Calculated properties

[HSE06] Ir6Cd3Al2Ga in Cmmm: calculated bandgap = 0.0 eV
[r2SCAN] BaWF6 in P312: calculated bandgap = 0.0 eV
[r2SCAN+rVV10] LaVO4 in P2/c, using the LaTaO4 cell parameters: calculated bandgap = 2.4 eV; vs experiment: unstrained LaVO4 (monoclinic monazite, P21/c): band gap 3.5 eV (powder)
[HSE06] ordered GaP0.25As0.5Sb0.25 in Pmm2, using the In4PAs2Sb cell parameters: calculated bandgap = 0.0 eV
[PBEsol] TiSiC2 in P-4m2, under uniaxial strain of -1% in the [110] direction: calculated bandgap = 0.3 eV
[HSE06] ordered SnS1.5Se0.5 in Imm2: calculated bandgap = 1.6 eV
[PBEsol] MgZrAu2 in P63/mmc: calculated bandgap = 0.0 eV
[sX-LDA] ZrAuGa in P6_3mc: calculated bandgap = 0.0 eV